DFT results

With BLYP, we obtain for Zn3MgSe4 (P-4m2) an electron band mass of 0.12 mₑ.
With r²SCAN, we obtain for Ni2PdCoMn2 (P4/mmm) (pressurized to 4 GPa) a mean density of states in a window of roughly ±0.2 eV centred on EF of 0.627 states/eV per atom, a DOS spin polarization near EF of -54.15 % and a largest local spin magnetic moment μ_spin of 3.912 μ_B.
With SevenNet-0 (machine-learned potential), we obtain for SbAgSe2 (R-3m) an average volume per atom of 24.3 Å³ per atom.
Calculations on LaTlS2 (Imma) with MACE-MPA-0 (machine-learned potential) yield a B0 of 44 GPa.
With MGGAC, we obtain for C3H9ClSi (P21/m) (+5.4% shear strain between [001] and [010]) a theoretical energy band gap of 7.07 eV.
With SevenNet-l3i5 (machine-learned potential), we obtain for stannite SnCdCu2Se4 an average volume per atom of 25.4 Å³ per atom. Experiment gives it a volume of 24.26 Å³/atom (diffraction).
Calculations on Co8Fe (I4/mmm) (+1% [100] uniaxial strain) with GGA-PBEsol yield a total magnetic moment per atom of 1.71 μB/atom.
With HSE12s, we obtain for AlIn2PAs2 (P3m1) a theoretical energy band gap of 1.24 eV.
With GGA-PBEsol, we obtain for Ru7Mo6 (R-3m) (remark: without LO-TO splitting) a maximum zone-center phonon frequency (no LO-TO splitting) of 322 cm^-1.
Calculations on InHf3O (Cmcm) with r²SCAN yield a theoretical energy band gap of 0.00 eV.
Calculations on MoW4TaC6 (P3m1) with PET-MAD-S 1.6 (machine-learned potential) yield a formation energy per atom of 0.34 eV per atom.
Calculations on α-Zn3P2 (P42/nmc) (-1% biaxial strain in the (001) plane) with GGA-PBEsol yield a theoretical direct gap Eg,dir of 0.234 eV. In the lab, unstrained Zn3P2 (tetragonal, P42/nmc) shows a band gap of 1.5 eV (direct).